Calculated properties

Within r²SCAN+SOC, In incorporated on the Zn sublattice (In(Zn)) (6-fold site) in hexagonal SrZn5 (#191) (1-in-30 replacement) is found to have a substitution energy of 0.21 eV.
Within PBEsol, Sn incorporated on the Si sublattice (Sn(Si)) in tetragonal BeAg2SiTe4 (#82) (1-in-4 replacement) is found to have a substitution energy of -0.18 eV.
Within r²SCAN+D3(BJ)-ATM, the (110) surface of tetragonal Sc2PdAg (#123) (film thickness 7.0 Å) is found to have a surface energy of 1.41 J/m².
Within PBEsol, Au3Cu5 (Cmmm) is found to have a volume of 13.8 Å³ per atom.
Within HSE06, a sheet of TaOI2 is found to have an electron affinity of 3.83 eV.
Within TM, La incorporated on the Ca sublattice (La(Ca)) in trigonal CaIn2Ge2 (#164) (1-in-6 replacement) (remark: doubtful: it includes the strain energy of another functional's geometry) is found to have a substitution energy of -0.58 eV.
Within r2SCAN, neutral N at an interstitial site (N(i)) in trigonal TaNb6MoC4 (#156) (periodic cell with 48 atoms) is found to have a density of states within about 0.4 eV of the Fermi level of 0.366 states/eV per atom.
When undoped CaSnO3 (R-3) is measured, the band gap is 4.4 eV (powder, optical absorption). Within BLYP+D3, Lu incorporated on the Ca sublattice (Lu(Ca)) in ilmenite-type calcium stannate (doped with 25% lutetium) is found to have a theoretical widest gap near the Fermi level of 2.521 eV and a theoretical gap between filled and empty levels of 0.000 eV.